{"compound": "spinel CuRh₂S₄", "space_group": "Fd3̄m, No. 227", "method": "r²SCAN+D4", "compressional wave velocity vp [km s⁻¹]": 5.54, "transverse elastic wave velocity [km s⁻¹]": 2.53, "ΘD [K]": 332}
{"compound": "δ-hafnium nitride", "method": "PBE", "compressional wave velocity vp [km s⁻¹]": 5.86, "transverse elastic wave velocity [km s⁻¹]": 3.34, "ΘD [K]": 481, "experimental value": "Debye temperature 421 K (B1, calorimetric, computed per mole of metal atoms, not per mole of all atoms, low-temperature specific heat)"}
{"compound": "γ-silicon nitride", "space_group": "Fd3̄m, No. 227", "method": "rVV10", "compressional wave velocity vp [km s⁻¹]": 12.4, "transverse elastic wave velocity [km s⁻¹]": 7.89, "ΘD [K]": 1248, "experimental value": "longitudinal speed of sound 12.55 km/s (cubic spinel (gamma), ceramic, Brillouin scattering), transverse speed of sound 7.84 km/s (cubic spinel (gamma), ceramic, Brillouin scattering); Si3N4 (phase not stated): Debye temperature 1150 K"}
{"compound": "YNiGe₃", "space_group": "Cmmm, No. 65", "method": "revPBE+D3", "compressional wave velocity vp [km s⁻¹]": 5.33, "transverse elastic wave velocity [km s⁻¹]": 3.14, "ΘD [K]": 398, "experimental value": "Debye temperature 236 K (from the heat capacity, on a single crystal)"}
{"compound": "NdAlGe", "space_group": "I4₁md, No. 109", "method": "BEEF-vdW", "compressional wave velocity vp [km s⁻¹]": 4.97, "transverse elastic wave velocity [km s⁻¹]": 2.98, "ΘD [K]": 346}
{"compound": "hexagonal tantalum diboride", "method": "MS2", "compressional wave velocity vp [km s⁻¹]": 6.92, "transverse elastic wave velocity [km s⁻¹]": 4.08, "ΘD [K]": 642, "experimental value": "Debye temperature 545 K"}
{"compound": "CdSiP2", "space_group": "I-42d", "method": "r²SCAN+rVV10", "compressional wave velocity vp [km s⁻¹]": 5.96, "transverse elastic wave velocity [km s⁻¹]": 3.25, "ΘD [K]": 387, "experimental value": "Debye temperature 282 K (chalcopyrite)"}
{"compound": "rutile tin dioxide", "method": "revPBE", "compressional wave velocity vp [km s⁻¹]": 6.44, "transverse elastic wave velocity [km s⁻¹]": 3.55, "ΘD [K]": 491, "experimental value": "longitudinal speed of sound 6.95 km/s (cassiterite, mean value for mineral), transverse speed of sound 3.84 km/s (rutile), Debye temperature 570 K"}
{"compound": "zinc-blende InSb", "space_group": "F-43m", "method": "BEEF-vdW", "compressional wave velocity vp [km s⁻¹]": 3.33, "transverse elastic wave velocity [km s⁻¹]": 1.87, "ΘD [K]": 183, "experimental value": "longitudinal speed of sound 3.59 km/s (293 K), transverse speed of sound 1.91 km/s (293 K), Debye temperature 205 K (from elastic constants, ultrasonic elastic constants at low temperature)"}
{"compound": "LaFe4Sb12", "space_group": "Im-3", "method": "vdW-DF3-opt2", "compressional wave velocity vp [km s⁻¹]": 4.62, "transverse elastic wave velocity [km s⁻¹]": 2.72, "ΘD [K]": 316, "experimental value": "longitudinal speed of sound 4.6 km/s (skutterudite, 298 K, 99% dense), transverse speed of sound 2.71 km/s (skutterudite, 298 K, 99% dense), Debye temperature 331 K (filled skutterudite, 298 K, diffraction, framework atoms (Fe, Sb) only, Debye model applied to room-temperature Uiso, atomic displacement parameters)"}
{"compound": "CsCl-type HfRh", "method": "vdW-DF-cx", "compressional wave velocity vp [km s⁻¹]": 4.05, "transverse elastic wave velocity [km s⁻¹]": 1.30, "ΘD [K]": 155, "experimental value": "HfRh (phase not stated): Debye temperature 270 K (calorimetric, annealed 3 h at 1600 C)"}
{"compound": "AlB2-type MgB2", "space_group": "P6/mmm", "method": "revTPSS", "compressional wave velocity vp [km s⁻¹]": 10.9, "transverse elastic wave velocity [km s⁻¹]": 6.84, "ΘD [K]": 1034, "experimental value": "Debye temperature 900 K (calorimetric, specific heat)"}
{"compound": "GdRh₂Si₂", "space_group": "I4/mmm, No. 139", "method": "PBE+D3", "compressional wave velocity vp [km s⁻¹]": 5.86, "transverse elastic wave velocity [km s⁻¹]": 3.38, "ΘD [K]": 441}
{"compound": "LiCa₃OsO₆", "space_group": "R3̄c, No. 167", "method": "BEEF-vdW", "compressional wave velocity vp [km s⁻¹]": 5.72, "transverse elastic wave velocity [km s⁻¹]": 3.23, "ΘD [K]": 457}
{"compound": "CeNi₂Al₃", "space_group": "P6/mmm, No. 191", "method": "PBEsol", "compressional wave velocity vp [km s⁻¹]": 6.15, "transverse elastic wave velocity [km s⁻¹]": 3.60, "ΘD [K]": 473}
{"compound": "DyCuGe", "space_group": "P6₃mc, No. 186", "method": "revPBE", "compressional wave velocity vp [km s⁻¹]": 4.20, "transverse elastic wave velocity [km s⁻¹]": 2.45, "ΘD [K]": 296}
{"compound": "fcc calcium", "method": "revPBE+D3", "compressional wave velocity vp [km s⁻¹]": 4.15, "transverse elastic wave velocity [km s⁻¹]": 2.23, "ΘD [K]": 210, "experimental value": "longitudinal speed of sound 4180 m/s (fcc (A1), 348 K), transverse speed of sound 2210 m/s, or 2.21 km/s (fcc (A1), 348 K), Debye temperature 230 K (fcc, low-temperature value)"}
{"compound": "rock-salt silver chloride", "space_group": "Fm3̄m, No. 225", "method": "PBE", "compressional wave velocity vp [km s⁻¹]": 3.08, "transverse elastic wave velocity [km s⁻¹]": 1.13, "ΘD [K]": 136, "experimental value": "longitudinal speed of sound 3.132 km/s (rock salt, 293 K, Hill average of single-crystal constants, ultrasonic pulse), transverse speed of sound 1.194 km/s (rock salt, 295 K, Hill average of single-crystal elastic constants, ultrasonic pulse), Debye temperature 180 K"}
{"compound": "hexagonal rhenium diboride", "method": "rVV10", "compressional wave velocity vp [km s⁻¹]": 7.46, "transverse elastic wave velocity [km s⁻¹]": 4.67, "ΘD [K]": 723, "experimental value": "Debye temperature 738 K (polycrystal, 300 K, from elastic constants, resonant ultrasound spectroscopy)"}
{"compound": "alpha-tantalum", "method": "revPBE", "compressional wave velocity vp [km s⁻¹]": 4.12, "transverse elastic wave velocity [km s⁻¹]": 1.98, "ΘD [K]": 250, "experimental value": "longitudinal speed of sound 4100 m/s (bcc), transverse speed of sound 2 km/s (293 K), Debye temperature 240 K (calorimetric, limit at 0 K)"}
{"compound": "rhombohedral bismuth telluride", "space_group": "R3̄m, No. 166", "method": "LAK", "compressional wave velocity vp [km s⁻¹]": 2.38, "transverse elastic wave velocity [km s⁻¹]": 1.36, "ΘD [K]": 127, "experimental value": "longitudinal speed of sound 2600 m/s (bulk reference value), transverse speed of sound 1.55 km/s (polycrystal, 300 K, resonant ultrasound), Debye temperature 155 K (calorimetric, low-temperature limit)"}
{"compound": "silver", "method": "r²SCAN+D3", "compressional wave velocity vp [km s⁻¹]": 3.85, "transverse elastic wave velocity [km s⁻¹]": 1.76, "ΘD [K]": 227, "experimental value": "longitudinal speed of sound 3.71 km/s (polycrystal), transverse speed of sound 1690 m/s (fcc), Debye temperature 215 K (representative value)"}
{"compound": "Cr3Ir", "space_group": "Pm-3n", "method": "LAK", "compressional wave velocity vp [km s⁻¹]": 5.04, "transverse elastic wave velocity [km s⁻¹]": 2.97, "ΘD [K]": 406, "experimental value": "Debye temperature 449 K (calorimetric, specific heat)"}
{"compound": "stibnite antimony trisulfide", "space_group": "Pnma, No. 62", "method": "PBE+D3", "compressional wave velocity vp [km s⁻¹]": 3.53, "transverse elastic wave velocity [km s⁻¹]": 2.02, "ΘD [K]": 227, "experimental value": "Debye temperature 310 K (orthorhombic)"}
{"compound": "Eu", "space_group": "Im-3m", "method": "RPBE", "compressional wave velocity vp [km s⁻¹]": 2.03, "transverse elastic wave velocity [km s⁻¹]": 1.20, "ΘD [K]": 106, "experimental value": "Eu (phase not stated): Debye temperature 118 K (low-temperature limit (0 K))"}
{"compound": "magnesium aluminate spinel", "method": "RPBE", "compressional wave velocity vp [km s⁻¹]": 9.37, "transverse elastic wave velocity [km s⁻¹]": 5.28, "ΘD [K]": 799, "experimental value": "longitudinal speed of sound 9.712 km/s (spinel), transverse speed of sound 5.502 km/s (spinel, single crystal, 298 K, natural ordered spinel, isotropic average from single-crystal elastic constants, resonant ultrasound), Debye temperature 879 K (spinel, 298 K, from elastic constants, from room-temperature elastic data)"}
{"compound": "rhombohedral samarium", "method": "LAK", "compressional wave velocity vp [km s⁻¹]": 3.13, "transverse elastic wave velocity [km s⁻¹]": 1.83, "ΘD [K]": 180, "experimental value": "longitudinal speed of sound 2.89 km/s, transverse speed of sound 1.618 km/s (293 K), Debye temperature 169 K (α, 0 K, from elastic constants)"}
{"compound": "V", "space_group": "Im-3m", "method": "r²SCAN+D4", "compressional wave velocity vp [km s⁻¹]": 6.07, "transverse elastic wave velocity [km s⁻¹]": 2.15, "ΘD [K]": 295, "experimental value": "longitudinal speed of sound 6.02 km/s (isotropic average of ultrasonic elastic constants of Katahara et al.), transverse speed of sound 2774 m/s (293 K), Debye temperature 380 K (low-temperature value)"}
{"compound": "chromium aluminum carbide MAX phase", "space_group": "P6₃/mmc, No. 194", "method": "PBEsol", "compressional wave velocity vp [km s⁻¹]": 8.50, "transverse elastic wave velocity [km s⁻¹]": 5.15, "ΘD [K]": 766, "experimental value": "longitudinal speed of sound 7.55 km/s (211 MAX phase), transverse speed of sound 4.45 km/s (polycrystal, ultrasonic speeds of sound), Debye temperature 644 K (211 MAX phase, from elastic constants)"}
{"compound": "PtHg₂", "space_group": "P4/mmm, No. 123", "method": "revPBE", "compressional wave velocity vp [km s⁻¹]": 2.77, "transverse elastic wave velocity [km s⁻¹]": 1.31, "ΘD [K]": 149, "experimental value": "Debye temperature 167 K (tetragonal, from two-phase Hg63Pt37 sample, Mössbauer recoil-free fraction)"}
{"compound": "LuNiC₂", "space_group": "Amm2, No. 38", "method": "vdW-DF3-opt2", "compressional wave velocity vp [km s⁻¹]": 5.78, "transverse elastic wave velocity [km s⁻¹]": 3.34, "ΘD [K]": 486, "experimental value": "LuNiC2 (monoclinic CDW superstructure, Cm): Debye temperature 500 K (single crystal, calorimetric, low temperature specific heat)"}
{"compound": "pyrochlore neodymium zirconate", "method": "r²SCAN", "compressional wave velocity vp [km s⁻¹]": 6.91, "transverse elastic wave velocity [km s⁻¹]": 3.87, "ΘD [K]": 532, "experimental value": "Debye temperature 514 K (pyrochlore, powder, calorimetric, heat capacity)"}